First-principles data

formula & symmetry & case & method & remark & incompressibility [GPa] & experiment \\
\hline
CdZnAl4O8 & F-43m & - & MACE-MPA-0 (machine-learned potential) & - & 175 & - \\
tetragonal sodium lanthanum titanate (NaLaTi2O6) & P4/mmm & - & MACE-MPA-0 (machine-learned potential) & - & 189 & - \\
W & Im-3m & - & SevenNet-0 (machine-learned potential) & - & 300 & bulk modulus = 311 GPa (bcc) \\
cubic LiPd7 & Fm-3m & - & PET-OMAD-S (machine-learned potential) & - & 171 & - \\
tetragonal Mg2Bi & I4/mmm & - & SevenNet-l3i5 (machine-learned potential) & - & 41 & - \\
TiMg & Pm-3m & - & r2SCAN & - & 74 & - \\
monoclinic Ca4PTaS8 & C2/m & - & SevenNet-l3i5 (machine-learned potential) & - & 53 & - \\
Mo4S3Se4Te & Pm & - & PET-OMAD-S+D3(BJ) (machine-learned potential) & - & 75 & - \\
rhombohedral InGaNAs & R3m & - & PBEsol & - & 91 & - \\
rhombohedral ScGa2AlO6 & R3 & - & SevenNet-0 (machine-learned potential) & - & 196 & - \\
cubic palladium (Pd) & Fm-3m & - & PBE & - & 172 & bulk modulus = 195 GPa (fcc, 0 K) \\
Mg4ZrSnO8 & F-43m & - & PBEsol & - & 151 & - \\
Ga2TeSe & P-6m2 & - & PET-OMat-S+D3(BJ) (machine-learned potential) & - & 29 & - \\
rhombohedral magnesium tin nitride (MgSnN2) & R3m & - & PW91 & - & 107 & - \\
MnFe4Co3 & Pm & - & MEAM (force field) & - & 173 & - \\
CdTe & P6422 & - & SevenNet-0 (machine-learned potential) & - & 35 & CdTe (F-43m): bulk modulus = 42.4 GPa \\
NiAs-type niobium(II) sulfide & P6_3/mmc & - & PET-OMAD-S (machine-learned potential) & doubtful: it relaxed to a cell whose proportions differ from the given one's by over 8% & 179 & - \\
tetragonal TiIrSi2 & P4/mmm & - & PBE & - & 189 & - \\
AlGa2N3 & P-3m1 & - & r2SCAN & - & 254 & - \\
monoclinic CrFeB8 & C2/m & - & PET-OMat-S (machine-learned potential) & - & 268 & - \\
trigonal ordered Mg0.5Zn0.5Se & P3m1 & - & PBE & - & 50 & - \\
bcc molybdenum & - & - & LDA & - & 302 & bulk modulus = 259 GPa (polycrystal, 97.3% dense, ultrasonic interferometry with X-ray diffraction to 12 GPa) \\
trigonal CrMoN2 & P-3m1 & ordered, space group P-3m1, 62% unlike pairs & SevenNet-l3i5 (machine-learned potential) & doubtful: the cells may differ in a second way, such as a distortion that only some of them made, so their differences needn't come from the stated change & 307 & - \\
trigonal Lu2ScZn9 & P-3m1 & - & PET-OMAD-S (machine-learned potential) & - & 77 & - \\